First-principles data

orthorhombic BeSiN2 [Pna21], -1.6% biaxial strain in the (001) plane
functional: PET-OMat-S (machine-learned potential)
volume: 8.3 Å³ per atom
experiment: unstrained BeSiN2 (Pna21): volume 8.36 Å³/atom (diffraction)

Hf2GaB6 [P6/mmm]
functional: MS2
volume: 9.7 Å³ per atom

NaCaSeCl [No. 160]
functional: DFT (PBEsol)
volume: 24.9 Å³ per atom

NaTlTe2 [No. 166]
functional: DFT (r2SCAN)
volume: 31.7 Å³ per atom

K2PtTe2 [No. 71]
functional: AM05
volume: 32.7 Å³ per atom

K2NiF4-type Ca2SiO4 [I4/mmm], +2.4% uniaxial strain along [110]
functional: r2SCAN+D4
volume: 10.7 Å³ per atom
experiment: unstrained Ca2SiO4 (P21/c): volume 12.32 Å³/atom (diffraction)

Ga5As4Sb [Imm2]
functional: DFT (LDA)
volume: 23.2 Å³ per atom

Ca2Pd3Si [No. 166], (11-20) biaxial strain, ε = +1%
functional: hybrid DFT (HSE06)
volume: 18.6 Å³ per atom

Sn3Se4Te2 [No. 156]
functional: DFT (LDA)
volume: 26.3 Å³ per atom

SnSiO4 [No. 82]
functional: DFT (r2SCAN)
volume: 17.9 Å³ per atom

MnFeNi10 [No. 12]
functional: DFT (r2SCAN)
volume: 10.8 Å³ per atom

CaTa2O6 [C2/m]
functional: DFT (PBEsol)
volume: 13.7 Å³ per atom
experiment: CaTa2O6 (Pnma): volume 12.41 Å³/atom (diffraction)

Mg3ZnO4 [P-6m2], +1% uniaxial strain along [11-20]
functional: PET-OMAD-S (machine-learned potential)
volume: 11.2 Å³ per atom

CaSiAs2 [I-42d]
functional: MS-B86bl
volume: 24.9 Å³ per atom

RbNaMgO2 [No. 15], (001) biaxial strain, ε = +3%
functional: DFT (r2SCAN)
volume: 16.5 Å³ per atom

AlB2N3 [No. 36]
functional: PET-OMat-S (machine-learned potential)
volume: 7.3 Å³ per atom